Simulation summary

Formula; Symmetry; System; Theory; Remark; Result; experiment
YZrZn2; P4/mmm; -; hybrid DFT (HSE06); -; heat of formation -0.3 eV/atom; -
bismuth orthoniobate; C2/c, No. 15; under biaxial strain of +2% in the (001) plane; hybrid DFT (HSE06); -; calculated energy gap 4.0 eV; unstrained BiNbO4 (phase not stated): band gap 3.5 eV
TiHf2Se4S2; P-1, No. 2; -; r2SCAN+D3(BJ); doubtful; CBM effective mass 0.61 m0; -
SnGe4C; P3m1, No. 156; -; HSEsol; without LO-TO splitting; highest-frequency Γ mode without LO–TO splitting 647 cm⁻¹; -
NiMo2W; I4/mmm, No. 139; -; hybrid DFT (HSE06); -; lowest zone-center optical phonon frequency (negative if imaginary) 153.1 cm⁻¹; -
NaAlSe2; C2/c; -; DFT (r2SCAN); -; calculated energy gap 3.3 eV; -
NiTiGe; P-62m, No. 189; -; hybrid DFT (HSE06); -; DOS within ~0.2 eV of EF 0.353 states/eV per atom; -
TiTa2Si3C6; P3m1, No. 156; shear strain of +3.6% between the [0001] and [11-20] directions; DFT-PBEsol; without LO-TO splitting; highest-frequency Γ mode without LO–TO splitting 771 cm⁻¹; -
Rh2Nb; Cmcm, No. 63; -; DFT-PBEsol; without LO-TO splitting; highest-frequency Γ mode without LO–TO splitting 217 cm⁻¹; -
Ru3Ti3BP2; P-62m, No. 189; -; r2SCAN+SOC; doubtful: it includes the strain energy of another functional's geometry; heat of formation -1.0 eV/atom; -
NbLu2KO6; C2/m, No. 12; -; DFT-PBEsol; -; heat of formation -3.1 eV/atom; -
Cu4PtTi; F-43m, No. 216; shear strain of +4.5% between the [110] and [001] directions; r2SCAN+SOC; -; calculated energy gap 0.0 eV; -
AlGa5N6; Cmmm, No. 65; under biaxial strain of +1% in the (001) plane; DFT (r2SCAN); -; "a-axis lattice constant 4.231 Å; b-axis length 12.71 Å; cell length c 4.149 Å; ρ_calc 6.844 g/cm3; mean nearest-neighbor separation 2.073 Å; shortest Al–X distance (X in the first shell) 2.067 Å"; -
Pb5SnC4Ge2; P1, No. 1; -; DFT (r2SCAN); -; "ρ_calc 8.460 g/cm3; mean nearest-neighbor separation 2.346 Å; a-axis lattice constant 6.883 Å; b-axis length 6.891 Å; cell length c 6.893 Å; average distance d_avg from Pb to the 2 nearest atoms 2.335 Å"; -
ThCdK2Te4; P2/m, No. 10; -; PET-MAD-S 1.6 (machine-learned potential); -; heat of formation -1.2 eV/atom; -
ordered Mg0.5Cd0.5Te; P-4m2, No. 115; under biaxial strain of +2.4% in the (001) plane; PBEsol+D3; -; "total energy per atom referenced to zero strain 3.681 meV atom⁻¹; average of the two in-plane principal stresses (tension taken as positive) 0.734 GPa"; -
CdAu2I4; I-42m, No. 121; -; B3LYP+SOC; -; calculated energy gap 1.9 eV; -
CuRuWNb; Pmm2, No. 25; -; DFT-PBEsol; -; B0 253 GPa; -
SrMg4Sc; F-43m; +2.4% uniaxial strain along [110], other dimensions held; PET-OMat-S (machine-learned potential); -; "total energy per atom referenced to zero strain 2.501 meV atom⁻¹; σ_uniaxial (tensile > 0) 1.224 GPa"; -
PdBaO3; P63/mmc, No. 194; -; DFT-PBEsol; -; CBM effective mass 0.96 m0; -
Sn4PbS2Se3; Imm2; -; HISS; -; calculated direct gap Eg,dir 0.230 eV; -
ordered Mg0.25Zn0.75O; P-43m, No. 215; -; hybrid DFT (HSE06); -; calculated direct gap Eg,dir 3.039 eV; Mg0.25Zn0.75O (alloy, wurtzite, P63mc): band gap 3.8 eV (film, 300 K, optical absorption)
InBaGe; Pnma, No. 62; -; DFT (r2SCAN); -; heat of formation -0.6 eV/atom; -
RhPtSi; F-43m, No. 216; -; DFT (LDA); -; heat of formation -0.8 eV/atom; -
GaFe3Si2; P6/mmm, No. 191; under biaxial strain of -0.8% in the (0001) plane; hybrid DFT (HSE06); -; "DOS within ~0.4 eV of EF 0.268 states/eV per atom; max. Γ phonon freq. (computed cell) 436.9 cm⁻¹; maximum atom-resolved spin moment 2.589 μ_B; total energy per atom referenced to zero strain 1.854 meV atom⁻¹; average of the two in-plane principal stresses (tension taken as positive) -2.768 GPa"; -
Cu2Sr4N; I4/mmm, No. 139; -; hybrid DFT (HSE06); -; calculated energy gap 0.0 eV; -
Pt8Co; I4/mmm, No. 139; -; PET-OMat-S (machine-learned potential); -; B0 226 GPa; -
Zn3IrTi4; P4/mmm, No. 123; fixed Sc4IrZn3 cell; DFT (r2SCAN); -; "mean nearest-neighbor separation 2.833 Å; average distance from the Ti site to its 14 nearest neighbors 3.042 Å"; -
Ni3La2Ge; P-6m2, No. 187; biaxially strained by +1% in the (0001) plane, cell otherwise fixed; MS0; -; calculated energy gap 0.0 eV; -
Cr2V; Fd-3m, No. 227; -; hybrid DFT (HSE06); -; DOS within ~0.2 eV of EF 0.662 states/eV per atom; -
ZnCd2SSe2; P3m1, No. 156; -; PBEsol+D3(BJ); -; heat of formation -0.5 eV/atom; -
LiLa2NbO6; P21/c; +0.5% biaxial strain in the (001) plane; hybrid DFT (HSE06); -; calculated energy gap 5.1 eV; -